Simulation summary

| Crystal | Symmetry | Case | Functional | Remark | Cell volume per atom [Å³/atom] | measured |
|---|---|---|---|---|---|---|
| YSi2NbO8 | I-4 | +1.5% biaxial strain in the (100) plane | SevenNet-0+D3(BJ) (machine-learned potential) | - | 10 | - |
| tetragonal Ru3 Ta1 W4 | P4/mmm, No. 123 | - | PW91 | - | 16 | - |
| trigonal ordered MoS$_{0.25}$Se$_{1.75}$ | P3m1, No. 156 | -0.5% (0001) biaxial strain | PBE+D3(BJ) | - | 19 | - |
| orthorhombic ordered Hf$_{0.5}$Ti$_{0.5}$O$_{2}$ | Pnc2, No. 30 | -2.4% (001) biaxial strain | MACE-MPA-0 (machine-learned potential) | - | 11 | - |
| rock-salt ScS | Fm-3m | +3% biaxial strain in the (111) plane | PBE | - | 18 | unstrained ScS (Fm-3m): volume 17.23 Å³/atom (diffraction) |
| tetragonal Co2 Fe2 Ni1 Pt1 | P4mm, No. 99 | - | PBE | - | 12 | - |
| cubic perovskite KFeF$_{3}$ | - | - | PBEsol | - | 14 | volume 13.98 Å³/atom (diffraction) |
| rhombohedral Bi2 Te3 | R-3m, No. 166 | - | PBE+D3(BJ) | - | 34 | volume 33.87 Å³/atom (diffraction) |
| monoclinic Cd1 Ge3 Mg2 O6 | Cm, No. 8 | under 9 GPa pressure | PBEsol | - | 12 | - |
| rhombohedral Au1 C2 N2 Na1 | R-3, No. 148 | -1% (0001) biaxial strain | PBEsol | - | 17 | - |
| tetragonal Ce1 Cu2 Ge2 | I4/mmm, No. 139 | +1.5% (001) biaxial strain | PET-OMat-S (machine-learned potential) | - | 18 | - |
| rhombohedral Bi1 Li1 Se3 | R-3c, No. 167 | - | PBEsol | - | 24 | - |
| Al2AgCu | P-6m2 | - | EAM (force field) | doubtful: it relaxed to a cell whose proportions differ from the given one's by over 8% | 16 | - |
| CdPb3TeSe3 | Cm | - | PBE | - | 31 | - |
| orthorhombic Co1 Fe3 Ni8 | Pmmm, No. 47 | -1.2% (001) biaxial strain | MEAM (force field) | - | 11 | - |
| trigonal Ge7 Si1 Sn4 | P3m1, No. 156 | +0.8% (0001) biaxial strain | PET-OMAD-S (machine-learned potential) | - | 27 | - |
| tetragonal Ag2 Al3 Cu2 | I4mm, No. 107 | -0.5% (001) biaxial strain | SevenNet-l3i5 (machine-learned potential) | doubtful: it relaxed to a cell whose proportions differ from the given one's by over 8% | 15 | - |
| orthorhombic Hf1 O6 Pb2 Sn1 | Pmm2, No. 25 | - | PBE | - | 14 | - |
| orthorhombic Ge2 Pt1 Zr1 | Pmn2$_{1}$, No. 31 | +1.2% (010) biaxial strain | PET-MAD-S 1.6 (machine-learned potential) | - | 18 | - |
| Hf3Pt | P63/mmc | at 5 GPa | PBE | - | 19 | - |
| orthorhombic ordered In$_{0.25}$Al$_{0.75}$As | Amm2, No. 38 | -1.5% (010) biaxial strain | r2SCAN | - | 24 | - |
| rhombohedral Cd1 Hf1 O3 | R3c, No. 161 | - | PBE | - | 13 | - |
| rhombohedral Co2 Ni1 Ru1 Si8 | R3m, No. 160 | - | PBE | - | 13 | - |
| cubic Mg1 Sr1 | Pm-3m, No. 221 | under 4 GPa pressure | r2SCAN+D4 | - | 32 | - |
| Ba2LaNbO6 | P4/mmm | - | MACE-MPA-0 (machine-learned potential) | - | 17 | Ba2LaNbO6 (C2/m): volume 16.10 Å³/atom (diffraction) |
| rock-salt AgBr | Fm-3m, No. 225 | - | r2SCAN+D3(BJ) | - | 24 | volume 24.07 Å³/atom (diffraction) |
| HfW2TiSi4 | Pmm2 | at 10 GPa | MACE-MPA-0 (machine-learned potential) | - | 15 | - |
| monoclinic Hf1 Nb2 O8 Ti1 | Pm, No. 6 | uniaxial strain ∥ [100]: -2.4% | r2SCAN | - | 12 | - |
| rhombohedral Co1 Ni1 O3 | R-3, No. 148 | -4.5% (0001) biaxial strain | CHGNet 0.3.0 (machine-learned potential) | - | 9 | - |
| orthorhombic Au2 Ge1 P1 Sb1 | Amm2, No. 38 | - | SevenNet-0 (machine-learned potential) | doubtful: it relaxed to a cell whose proportions differ from the given one's by over 8% | 24 | - |
| AlCu | P-6m2 | -2% uniaxial strain along [1-100] | AM05 | - | 13 | unstrained AlCu (C2/m): volume 14.03 Å³/atom (diffraction) |
| tetragonal Al1 Ga2 N4 Sc1 | P-42m, No. 111 | - | revPBE | - | 12 | - |